PET-OMat-S (machine-learned potential) predicts that SrYZn2Ga2 intermetallic [P-3m1, trigonal] has a bulk modulus of 45 GPa. PBEsol gives YAlO3 [R-3c] (+2.4% biaxial strain in the (0001) plane) a volume of 10.4 Å³ per atom. Measurements on unstrained YAlO3 (P63/mmc) find a volume of 12.34 Å³/atom (diffraction). HISS gives Y2AlN3 [Immm] (+1.6% biaxial strain in the (010) plane) a theoretical smallest direct gap of 2.915 eV. SevenNet-l3i5 (machine-learned potential) predicts that LiEuSF [P4/nmm, tetragonal] has a shear modulus (Hill average) of 29.51 GPa, a Young's modulus (Hill average) of 75.37 GPa, an elastic constant C11 of 106.7 GPa, an elastic constant C12 of 28.04 GPa, an elastic constant C13 of 39.85 GPa and an elastic constant C33 of 79.52 GPa.